DFT results

ScZn3InO6 [R3m] by PBEsol => hole mass (harmonic mean over directions) 1.415 m_e, shear modulus (Hill average) 49.06 GPa, Young's modulus (Hill average) 132.7 GPa, elastic constant C11 233.1 GPa, elastic constant C12 144.4 GPa
orthorhombic Sc5GaN6 [Pmmm, no. 47] by SevenNet-0 (machine-learned potential) => lowest optical phonon at the zone centre (negative if imaginary) 100.5 cm⁻¹
tetragonal ZnNi2In [P4/mmm, no. 123] by PBEsol => transverse speed of sound in a polycrystal 2.289 km/s, elastic Debye temperature 323.9 K
cubic BaTaO3 [Pm-3m, no. 221] by HSE03+SOC => volume 13.6 Å³/atom
cubic ScPdCuZn [F-43m, no. 216] by r²SCAN => density 7.652 g/cm³, mean distance to the nearest neighbour 2.703 Å, lattice constant a 6.243 Å, mean distance from the Cu site to its 8 nearest neighbours 2.703 Å
orthorhombic TaPd2 [Immm, no. 71] by r²SCAN => volume 15.5 Å³/atom [experiment: volume 15.36 Å³/atom (diffraction)]
rhombohedral SrSnF6 [R-3m, no. 166] by LDA => formation energy -3.28 eV/atom
tetragonal BeSe [P4/nmm, no. 129], +0.5% uniaxial strain along [100] by HSE06+D3 => computed band gap 3.57 eV [experiment: unstrained BeSe (F-43m): band gap 4.2 eV]
orthorhombic Co5As [Cmmm, no. 65] by LDA+SOC => magnetic moment 0.89 μB/atom
half-Heusler TiIrAs [F-43m] by HSE06 (remark: without LO-TO splitting) => highest zone-center phonon 263 cm-1
tetragonal Pd4Se [P-421c, no. 114], +1.2% uniaxial strain along [001] by r²SCAN => computed band gap 0.00 eV [experiment: unstrained Pd4Se (P-421c): band gap 0 eV (a metal, no gap)]
PtCoO2 delafossite, +3% biaxial strain in the (10-10) plane by optB86b-vdW (remark: doubtful: the average over energy may be far from the value at the Fermi level itself, and can even change the other way) => density of states within about 0.2 eV of the Fermi level 0.309 states/eV per atom
orthorhombic W5Ag [Cmmm, no. 65], -1% biaxial strain in the (001) plane by r²SCAN => density of states within about 0.2 eV of the Fermi level 0.740 states/eV per atom, energy relative to the unstrained cell 4.828 meV/atom, mean in-plane stress, positive in tension -4.970 GPa
rhombohedral Ba2BiI [R-3m, no. 166] by PET-OMAD-S (machine-learned potential) => elastic constant C44 13.74 GPa, Poisson's ratio (Hill average) 0.261, longitudinal speed of sound in a polycrystal 2.451 km/s, transverse speed of sound in a polycrystal 1.395 km/s, elastic Debye temperature 129.7 K
rhombohedral CaCu4P2 [R-3m, no. 166] by PET-OMAD-S (machine-learned potential) => bulk modulus 98 GPa
InAl3N4 [Pm], +2% biaxial strain in the (010) plane, other dimensions held by optB88-vdW => computed band gap 1.91 eV
orthorhombic SrMnSnSb [Cmcm, no. 63] by LDA => computed band gap 0.00 eV
Ba2CaZnO4 [Cmmm] by LDA (remark: doubtful: the cell and its end members may not have kept one structure) => energy of mixing from Ca3ZnO4 and Ba3ZnO4 in the Cmmm structure 123.8 meV/atom
rhombohedral NaIrF6 [R-3m, no. 166] by r²SCAN (remark: without LO-TO splitting) => highest zone-center phonon 670 cm-1
tetragonal BaRh2B2 [I4/mmm, no. 139] by MS2 => density of states within about 0.2 eV of the Fermi level 0.240 states/eV per atom
tetragonal Co5Ni [P4/mmm, no. 123] by PET-OMat-S (machine-learned potential) (remark: without LO-TO splitting) => highest zone-center phonon 251 cm-1
L12-ordered Fe3Pt by PBEsol => density of states within about 0.2 eV of the Fermi level 1.181 states/eV per atom, mean Fermi velocity 3.118 10⁵ m/s, spin polarisation near the Fermi level -33.55 %, largest spin moment on one atom 2.617 μB [experiment: ordered moment 2.7 μB (for Fe)]
Ba2CuAuO4 [P4/mmm], -1% biaxial strain in the (100) plane by SevenNet-0 (machine-learned potential) => energy relative to the unstrained cell 1.492 meV/atom, mean in-plane stress, positive in tension -1.347 GPa
trigonal Mg2Pb4Se5Te [P3m1, no. 156] by GW (G0W0@HSE06) => computed band gap 1.68 eV